Formula & Space group & System & Theory & Remark & Result & observed \\
\hline
Pb7S3Se2Te2 & P1 & Cl substituting for Se (site 1 of 2), 1 in 4 & WC & - & computed maximum bandgap in the neighbourhood of the Fermi energy 0.315 eV; computed occupied-unoccupied gap 0.000 eV & - \\
CaV2O5 & Pmmn, orthorhombic & Ce at the vanadium position, site fraction 1/8 & HSE06 & doubtful & computed maximum bandgap in the neighbourhood of the Fermi energy 2.823 eV & - \\
ordered PbCd3Se2.5Te1.5 & P1, triclinic & neutral antisite Se on the Pb sublattice (next to 4 Se and 1 Te), 32 atoms per supercell & HSE06 & - & computed maximum bandgap in the neighbourhood of the Fermi energy 1.359 eV; computed occupied-unoccupied gap 1.359 eV & - \\
Tl2CuAsO4 & P21, monoclinic & neutral Tl vacancy (4-fold site), 32 atoms per supercell & TM & - & computed maximum bandgap in the neighbourhood of the Fermi energy 2.066 eV; computed occupied-unoccupied gap 0.000 eV & - \\
ZrS3 & P21/m & I substituting for S (site 2 of 3), 1 in 24 & HSE12 & doubtful: a missing or small moment may come from starting with too little spin, or none & computed maximum bandgap in the neighbourhood of the Fermi energy 0.446 eV; computed occupied-unoccupied gap 0.000 eV; total spin moment ms of the cell 0.000 Bohr magnetons; highest spin moment of any atom 0.000 Bohr magnetons & undoped ZrS3 (monoclinic, P21/m): optical gap 2.17 eV (single crystal, optical transmission) \\
Ba2ZrGeO6 & Fm-3m & Ti substituting for Ge, 1 in 4 & r2SCANh & - & computed maximum bandgap in the neighbourhood of the Fermi energy 4.210 eV; computed occupied-unoccupied gap 4.210 eV & - \\
Cs2NiAs2 & C2/c, monoclinic & Se at the As position, site fraction 1/12 & r2SCAN & - & computed maximum bandgap in the neighbourhood of the Fermi energy 0.343 eV; computed occupied-unoccupied gap 0.343 eV & - \\
ordered Rb0.5K0.5ScS2 & P-6m2, hexagonal & - & HSE06 & - & computed maximum bandgap in the neighbourhood of the Fermi energy 2.816 eV; computed occupied-unoccupied gap 2.816 eV & - \\
BaLaNO & Pmc21 & P substituting for N, 6.25% P & HISS+SOC & doubtful: the step to a band edge, which was taken from another method's bands, may not hold here & computed maximum bandgap in the neighbourhood of the Fermi energy 2.368 eV; computed occupied-unoccupied gap 2.368 eV & - \\
Na3VBr6 & C2, monoclinic & neutral Br vacancy (site 2 of 3), 30 atoms per supercell & HSEsol & doubtful & computed maximum bandgap in the neighbourhood of the Fermi energy 1.671 eV & - \\
zinc-blende AlAs & - & - & HSE06 & - & computed maximum bandgap in the neighbourhood of the Fermi energy 2.122 eV; computed occupied-unoccupied gap 2.122 eV & band gap 2.16 eV (cubic, indirect) \\
Ca2AgO6At & R3, rhombohedral & - & HISS & - & computed maximum bandgap in the neighbourhood of the Fermi energy 3.401 eV; computed occupied-unoccupied gap 0.821 eV & - \\
Rb2CdGe & Cmcm, orthorhombic & Sn at the Ge position, site fraction 1/8 & HSE06 & - & computed maximum bandgap in the neighbourhood of the Fermi energy 0.539 eV; computed occupied-unoccupied gap 0.539 eV & - \\
Ba2LaNbO6 & I4/m, tetragonal & neutral La vacancy, 40 atoms per supercell & HSE06 & - & computed maximum bandgap in the neighbourhood of the Fermi energy 2.303 eV; computed occupied-unoccupied gap 0.406 eV; total spin moment ms of the cell 3 Bohr magnetons; highest spin moment of any atom 0.564 Bohr magnetons & - \\
ordered ZnSn0.5Si0.5P2 & I-4, tetragonal & Pb at the Si position, site fraction 1/5 & HSEsol & - & computed maximum bandgap in the neighbourhood of the Fermi energy 1.920 eV; computed occupied-unoccupied gap 1.920 eV & - \\
Bi3InS6 & Cmc21, orthorhombic & - & r2SCAN & - & computed maximum bandgap in the neighbourhood of the Fermi energy 1.770 eV; computed occupied-unoccupied gap 1.770 eV & - \\
orthorhombic Cu2ZnGeS4 & - & In at the Ge position, site fraction 1/4 & HSE06 & - & computed maximum bandgap in the neighbourhood of the Fermi energy 1.727 eV; computed occupied-unoccupied gap 0.000 eV & undoped Cu2ZnGeS4 (orthorhombic, Pmn21): band gap 2.1 eV \\
Ta2O5 & Cmmm, orthorhombic & As at the Ta position, site fraction 1/12 & DD-RSH-CAM & - & computed maximum bandgap in the neighbourhood of the Fermi energy 4.847 eV; computed occupied-unoccupied gap 4.847 eV & Ta2O5 (phase not stated): band gap 4.0 eV (n-type) \\
AgFeS2O8 & C2/m, monoclinic & neutral O interstitial, 36 atoms per supercell & HISS & not the ground state & computed maximum bandgap in the neighbourhood of the Fermi energy 3.618 eV; computed occupied-unoccupied gap 3.618 eV; total spin moment ms of the cell 15 Bohr magnetons; highest spin moment of any atom 4.278 Bohr magnetons & - \\
Li2PdTeO6 & R3, rhombohedral & neutral Pd interstitial, 40 atoms per supercell & r2SCANh & - & computed maximum bandgap in the neighbourhood of the Fermi energy 1.587 eV; computed occupied-unoccupied gap 0.864 eV & - \\
La3NiInS7 & P63, hexagonal & Sb at the S position (site 1 of 3), site fraction 1/14 & r2SCAN & not the ground state & computed maximum bandgap in the neighbourhood of the Fermi energy 0.672 eV; computed occupied-unoccupied gap 0.000 eV & - \\
ordered Ga0.4Al0.6N & I-4m2, tetragonal & Pb at the Al position (site 1 of 2), site fraction 1/15 & HISS & - & computed maximum bandgap in the neighbourhood of the Fermi energy 2.762 eV; computed occupied-unoccupied gap 1.311 eV; total spin moment ms of the cell 1 Bohr magnetons; highest spin moment of any atom 0.178 Bohr magnetons & Ga0.4Al0.6N (alloy, P63mc): band gap 5.0 eV (film, 10 K, band-edge photoluminescence peak) \\
YBr3 & - & neutral Y vacancy in a sheet, 32-atom cell & HSEsol & - & computed maximum bandgap in the neighbourhood of the Fermi energy 2.803 eV; computed occupied-unoccupied gap 2.113 eV; total spin moment ms of the cell 3 Bohr magnetons; highest spin moment of any atom 0.432 Bohr magnetons & - \\
Rb3CrO8 & I-42m, tetragonal & Mo at the Cr position, site fraction 1/4 & r2SCANh & - & computed maximum bandgap in the neighbourhood of the Fermi energy 2.622 eV; computed occupied-unoccupied gap 2.622 eV; total spin moment ms of the cell 4 Bohr magnetons; highest spin moment of any atom 1.210 Bohr magnetons & - \\
GaAl2As3 & Pm, monoclinic & neutral Ga vacancy (site 1 of 2), 24 atoms per supercell & PBEsol & doubtful & computed maximum bandgap in the neighbourhood of the Fermi energy 1.023 eV & - \\
1T-PtS2 & P-3m1, trigonal & Ga at the Pt position, site fraction 1/9 & HSE06 & - & computed maximum bandgap in the neighbourhood of the Fermi energy 1.000 eV; computed occupied-unoccupied gap 0.000 eV & undoped PtS2 (P-3m1): band gap 0.95 eV \\
Y2CSe & P63/mmc, hexagonal & - & HSE06 & - & computed maximum bandgap in the neighbourhood of the Fermi energy 0.504 eV; computed occupied-unoccupied gap 0.504 eV & - \\
GaAlS3 & - & 2D slab & LDA & - & computed maximum bandgap in the neighbourhood of the Fermi energy 2.784 eV; computed occupied-unoccupied gap 2.784 eV & - \\
La2WO6 & P21/c & Cl substituting for O (site 2 of 3), 4.17% Cl & HISS & - & computed maximum bandgap in the neighbourhood of the Fermi energy 3.334 eV; computed occupied-unoccupied gap 2.218 eV; total spin moment ms of the cell 1 Bohr magnetons & - \\
YTaN2O & Pmc21, orthorhombic & Sc at the Y position (next to 6 N and 2 O), site fraction 1/8 & HSE06 & - & computed maximum bandgap in the neighbourhood of the Fermi energy 2.509 eV; computed occupied-unoccupied gap 2.509 eV & undoped YTaN2O (alloy, Pnma): band gap 2.1 eV (diffuse reflectance) \\
β-GaSe & - & B at the Se position, site fraction 1/16 & HSE06+D3(BJ) & - & computed maximum bandgap in the neighbourhood of the Fermi energy 1.100 eV; computed occupied-unoccupied gap 0.000 eV; highest spin moment of any atom 0.059 Bohr magnetons & undoped GaSe (P63/mmc): band gap 2.0 eV \\
α′-Ga2S3 & Cc, monoclinic & - & DD-r2SCANH & - & computed maximum bandgap in the neighbourhood of the Fermi energy 3.509 eV; computed occupied-unoccupied gap 3.509 eV & band gap 3.2 eV \\